PdCrO4 (I41md), (100) surface, 9.5 Å film by HSE06 => magnetic moment 0.22 μ_B/atom
Ti3Co (Imm2), (100) surface plane, film 8.6 angstroms in thickness by PBEsol => electron work function 3.65 eV
Hf3Te (I-4), (110) surface plane, film 7.9 angstroms in thickness by r2SCAN+SOC (remark: doubtful: it includes the strain energy of another functional's geometry) => surface energy γ 1.14 J/m²
ordered GaTe0.375Se0.125S0.5 (P1), Te_i^{0} center, 32-atom host supercell, chemical potentials taken from the elemental phases by vdW-DF (remark: doubtful: it includes the strain energy of another functional's geometry) => ΔE_f 2.83 eV
Nb2AlC MAX phase (P6_3/mmc), Pb_Al center, 1-in-8 replacement by PET-OMAD-S (machine-learned potential) => substitution energy 1.03 eV
ordered Hf0.75Ti0.25Se2 (P2/m), 2D sheet, 1L nanosheet by HSE06+D3 => mean nearest-neighbor separation 2.615 Å, thickness between the outermost atoms 3.168 Å, a-axis length 3.696 Å, lattice constant b 12.79 Å
Ti2Nb (I4/mmm), (001) surface plane, film 4.4 angstroms in thickness by HSE06 => theoretical band gap 0.00 eV [measured: bulk Ti2Nb (phase not stated): band gap = 0 eV (a metal, no gap)]
MnCo3Ga2 (P-3m1), neutral Ga vacancy (site 3 of 3), 36-atom cell by r2SCAN (remark: doubtful) => largest host-atom relaxation distance 0.213 Å
ZrCuGe (Pnma), (001) surface, 3.7 Å film by HISS (remark: doubtful: it includes the strain energy of another functional's geometry) => surface energy γ 2.02 J/m²
SrSiO3 (Pm-3m), Nb substituting for Si, 25% Nb by r2SCAN+SOC => total spin magnetic moment of the cell 0.997 μ_B, maximum site-projected spin moment 0.754 μ_B, max. abs. orbital moment on a single atom 0.323 μ_B
Ga8As5Sb3 (Pmm2) by LDA => theoretical E_LUMO − E_HOMO 0.055 eV
trinickel silicide (Pm-3m), Ti_Si center, 1-in-8 replacement by optB88-vdW (remark: doubtful: it includes the strain energy of another functional's geometry) => substitution energy -0.28 eV
BaScAuTe3 (P21/m), (110) surface, 11.5 Å film by mBEEF (remark: doubtful: it includes the strain energy of another functional's geometry) => surface energy γ 0.30 J/m²
CeNi2Si2 (I4/mmm) by PBEsol => average volume per atom 15.0 Å³/atom [measured: volume = 15.49 Å³/atom (diffraction)]
ordered W0.5Mo0.5SeTe (C2/m), 2D sheet, 2-layer slab by HSE06+D3 => ionization potential 4.56 eV
ordered In0.5Ga0.25Al0.25N (P-42m), Al_In^{0} center, 32-atom host supercell, chemical potentials taken from the elemental phases by vdW-DF-C09 (remark: doubtful: it includes the strain energy of another functional's geometry) => ΔE_f -3.09 eV
ScNi5Al4 (P4/mmm), (110) surface plane, film 4.1 angstroms in thickness by LDA (remark: doubtful) => DOS near E_F (about ±0.2 eV) 0.572 states/eV per atom
Nb2WTiO8 (Cmmm) by PET-OMat-S (machine-learned potential) => average volume per atom 11.9 Å³/atom
Fe3PtPd2 (Pmmm), (110) surface plane, film 6.5 angstroms in thickness by PBEsol => surface energy γ 2.03 J/m²
YAuSi (P63mc), (11-20) surface, 10.6 Å film by r2SCAN => mean nearest-neighbor separation 2.617 Å, extent of the slab's atomic coordinates along the surface normal 8.825 Å, smallest interatomic separation 2.411 Å
CaCuIn2 (Cmcm), (010) surface plane, film 5.3 angstroms in thickness by HSE06 (remark: doubtful: it includes the strain energy of another functional's geometry) => surface energy γ 0.69 J/m²
LaBrI2 (Cmcm), 2D sheet, 1L nanosheet by LDA (remark: doubtful: it includes the strain energy of another functional's geometry) => formation energy from the elements -2.02 eV per atom
Cd9Se3Te5S (P31m), two solute atoms near each other by HSE06 => theoretical width of the largest electronic gap close to E_F 1.073 eV, theoretical E_LUMO − E_HOMO 1.073 eV, defect–defect interaction energy (negative if attractive) 0.103 eV
ordered Hf0.75Ti0.25P (P3m1), (11-20) surface plane, film 3.6 angstroms in thickness by r2SCAN+SOC => electron work function 4.65 eV
Eu2Ca4Sn5Pb3 (C2) by PBEsol => DOS near E_F (about ±0.4 eV) 1.171 states/eV per atom, spin polarization around the Fermi energy 60.69 %, maximum site-projected spin moment 6.869 μ_B, enthalpy of mixing ΔH_mix from the Immm end members EuCa2Sn4 and EuCa2Pb4 6.837 meV atom⁻¹
WSSe (P-6m2), Mo substituting for W (next to 6 S), 1 in 8 by r2SCAN+D3(BJ) => theoretical width of the largest electronic gap close to E_F 0.772 eV, theoretical E_LUMO − E_HOMO 0.772 eV [measured: WSSe (P3m1): optical gap = 1.9 eV (film, 1 layer, 0 K, photoluminescence)]
scheelite-type potassium pertechnetate, (001) surface plane, film 12.6 angstroms in thickness by LDA => electron affinity 4.34 eV
Bi2InSbTe6 (Imm2) by MACE-MPA-0 (machine-learned potential) (remark: without LO-TO splitting) => highest Γ-point phonon frequency 109 cm-1
indium tantalate (Cmmm), (100) surface plane, film 13.5 angstroms in thickness by HISS (remark: doubtful: it includes the strain energy of another functional's geometry) => surface energy γ 2.31 J/m²
Pd6Au2Ag (C2/m), (001) surface plane, film 7.9 angstroms in thickness by HSE12s => theoretical band gap 0.00 eV
Y4ScP5 (I4/m), P_i^{0} center, 30 atoms/cell by r2SCAN => largest host-atom relaxation distance 0.647 Å
ZrAgZn2 (Fm-3m), Mg_Zn center, 1-in-16 replacement by HISS => DOS near E_F (about ±0.4 eV) 0.327 states/eV per atom